Formula  Symmetry  Case  lab value  Theory  Remark  Result
rubidium zinc chloride  Pnma, #62  -  -  r2SCAN+rVV10  -  E_form -1.99 eV atom⁻¹
rutile-type rhodium(IV) oxide  -  wavelength: 633, thickness: 200  -  PBEsol  -  yellowness (b*) -4; CIELAB chroma C*ab 9; fraction of incident solar radiation absorbed by a flat surface 61 %; luminous transmittance in daylight (200 nm film) 0.0 %; width of the photon-energy interval showing hyperbolic behaviour 0.00 eV; difference in reflectivity between polarization directions at a wavelength of 633 nm 14 points
AsP  C2/m, #12  -  AsP (alloy, Cmce): band gap = 0.23 eV (FTIR absorption)  r2SCAN+rVV10  -  theoretical band gap 0.09 eV
Li3P2  I4/mmm  -  -  r2SCAN  -  electrical resistivity due to phonon scattering at 300 K in the direction of highest conductivity, calculated with r²SCAN 35.61 μΩ·cm; ρ_max/ρ_min over crystal directions in r2SCAN 1.27; phonon-limited resistivity at 77 K from the Ziman formula (r2SCAN) 6.33 μΩ·cm; temperature coefficient of resistivity (TCR) due to electron-phonon scattering at 300 K, calculated with r2SCAN 0.37 % per K; τ_Drude (300 K, r2SCAN) 7.6 fs; r2SCAN plasma frequency 4.11 eV
CaGa  Cmcm, #63  -  -  phonons alone in r2SCAN, at 300 K  -  electron λ_mfp (300 K, r2SCAN) 5.1 nm
Na3SrAu  Pmmn, #59  -  -  r2SCAN+rVV10  -  magnetic moment 0.00 μ_B/atom
hexagonal titanium diboride  -  -  volume = 8.55 Å³/atom (diffraction)  r2SCAN  -  average volume per atom 8.5 Å3/atom
delafossite AgScO2  -  -  -  r2SCAN+rVV10  -  mass density 5.63 g cm⁻³; E_coh 5.80 eV atom⁻¹
praseodymium oxyselenide  Amm2, #38  -  -  r2SCAN  -  low-frequency dielectric constant 16.3
Sc(ClO2)3  R32, #155  -  -  r2SCAN  -  high-frequency relative permittivity 2.40; lowest optical phonon frequency ω_opt(Γ) -67 cm^-1; top of the phonon spectrum at Γ with the LO–TO correction applied 921 cm^-1
LiBaP  P213, #198  -  -  r2SCAN+rVV10  -  electron band mass 0.88 m_e
CaNd3O  Pm-3m, #221  -  -  PET-OMat, quasi-harmonic to first order, on a structure that the potential relaxed and DFT didn't  -  direction-averaged linear CTE at 300 K (MLIP) 17.0 ppm/K; mean αL (ML potential, 300–1000 K) 17.6 ppm/K; average Grüneisen parameter at 300 K from a machine-learning potential 1.69; MLIP-predicted isochoric thermal pressure coefficient at 300 K 2.45 MPa/K; a-axis CTE at 300 K (MLIP) 17.0 ppm/K; linear thermal expansivity parallel to b at T = 300 K (machine-learned force field) 17.0 ppm/K
Rb2ZnO2  I4/mmm, #139  -  -  r2SCAN+rVV10  -  E_form -1.43 eV atom⁻¹
KSnBiAs2  R3m  -  -  r2SCAN+rVV10  -  theoretical band gap 0.35 eV
LuTcMn2B2  Cmmm  -  -  r2SCAN  -  largest local moment 2.74 μB; Js 0.92 T; spin polarization ratio at the Fermi energy (absolute value) 13 %; energy gain of the FM state over the most stable alternative spin configuration 27 meV per magnetic atom
trisodium orthovanadate  Pmn21, #31  temperature: 300  -  r2SCAN  -  four-phonon contribution to the total scattering rate of heat-carrying phonons at 300 K (BTE, r2SCAN) 19 %; Λ50 at 300 K (phonon BTE, r2SCAN) 20.4 nm
Mo4PdP5  P63/mmc  -  -  PBEsol  -  theoretical band gap 0.00 eV
TiPtGa  P63/mmc, #194  -  -  r2SCAN+rVV10, from the Fermi surface  -  mean plasma frequency 3.55 eV
K2LiBP2  Immm, #71  -  -  DD-RSH-CAM  -  theoretical band gap 1.89 eV
rutile palladium(IV) oxide  -  NSP calculation  -  r2SCAN+rVV10  -  E_form -0.45 eV atom⁻¹
Li3ReO5  P21, #4  -  -  r2SCAN  -  E_form -2.03 eV atom⁻¹
simple cubic elemental bismuth  Pm-3m, #221  -  -  r2SCAN+rVV10  -  E_form 0.05 eV atom⁻¹
Rh3Pt7H2  R-3m, #166  -  -  r2SCAN  the magnetic order is undecided  magnetic moment 0.36 μ_B/atom
Sr2SnSeS3  Ama2, #40  -  -  r2SCAN+rVV10  -  average volume per atom 27.9 Å3/atom
Heusler Co2MnSb  Fm-3m  -  -  r2SCAN  -  largest local moment 3.60 μB; Js 1.31 T; spin polarization ratio at the Fermi energy (absolute value) 100 %; energy gain of the FM state over the most stable alternative spin configuration 210 meV per magnetic atom
niobium dioxychloride  P21/m, #11  -  -  r2SCAN+D4  -  mass density 3.60 g cm⁻³; energy above the convex hull of competing phases 16 meV atom⁻¹
Pr2Os3B5  C2, #5  -  -  r2SCAN  -  E_form -0.29 eV atom⁻¹
LaTh3C3N  Pm-3m  -  -  PBE  -  average volume per atom 18.9 Å3/atom
Si7PH7  Pm  -  -  r2SCAN+rVV10  -  magnetic moment 0.00 μ_B/atom
Rb2BiSe6  R-3  -  -  r2SCAN+rVV10  -  average volume per atom 31.4 Å3/atom
MgNiF4  Cmmm, #65  -  -  r2SCAN  -  magnetic moment 0.00 μ_B/atom
NaAuAs2I8  C2, #5  -  -  at 0 K, r2SCAN  -  largest clamped electro-optic coefficient 31.15 pm/V; highest clamped EO figure of merit n³r 331.5 pm/V; n³r^S/ε in the optimum orientation (ε ∥ applied field) 41.48 pm/V